DFT results

Calculations on Na3AlF6 (space group P21/c) with hybrid DFT (HSE06) yield a lattice constant a of 5.407 Å, a lattice constant b of 5.617 Å, a lattice constant c of 9.471 Å and a cell angle β of 124.65 degrees. Experiment gives it a = 5.414 Å (monoclinic alpha phase, 295 K, P21/n setting, diffraction, on the paper's own axes). With MS2, we obtain for Cr3Si-type AlNb$_3$ a formation energy of -0.19 eV per atom. In the lab, it shows a formation enthalpy of -77 kJ/mol (powder, 298 K, Knudsen effusion vapour pressure). Calculations on double perovskite TiMgLa$_2$O$_6$ with RPBE yield a static dielectric constant of 41.3. Measurements on it find a static permittivity of 29 (ceramic, microwave frequency). Calculations on delta-MoN (space group P6$_3$mc) with OFR2 yield a spin moment of Mo of 0.00 μB. Calculations on B1 TaC with DFT (PBE) yield a formation energy of -0.59 eV per atom. Experiment gives it a formation enthalpy of -34 kcal/mol (cubic face-centered). Calculations on NdFeO3 (space group Pnma) with PBE0 yield a formation energy of -2.71 eV per atom. As measured, NdFeO3 (Pnma) has a formation enthalpy of -1358 kJ/mol (298.15 K, solid-state electrochemical cells and DSC). With r2SCANh, we obtain for hcp Co (space group P6$_3$/mmc) a net magnetic moment of 1.83 μB per atom. Experimentally, it has a saturation moment per atom of 1.72 μB (from saturation magnetisation). Calculations on YNiSb (space group F-43m) with vdW-DF2 yield a formation energy of -0.83 eV per atom. With r2SCAN, harmonic, we obtain for 2H-AlN (remark: without LO-TO splitting) a highest zone-center phonon frequency of 740 cm⁻¹. In the lab, AlN (F-43m) shows a highest zone-centre phonon of 646 cm⁻¹ (film, infrared spectroscopic ellipsometry). Calculations on CdEuGeS$_4$ (space group Ama2) with HSEsol yield a lattice constant a of 10.212 Å, a lattice constant b of 10.108 Å and a lattice constant c of 6.387 Å. Calculations on InSb$_2$S$_4$Cl (space group C2/m) with r2SCAN+D4 yield a volume of 24.5 Å³ per atom. When it is measured, the volume is 24.32 Å³/atom (293 K, diffraction). With DFT (r2SCAN), we obtain for Cu2NiSn (space group Fm-3m) a lattice constant a of 5.996 Å. As measured, it has a = 5.92 Å (Cu2AlMn type (L21)).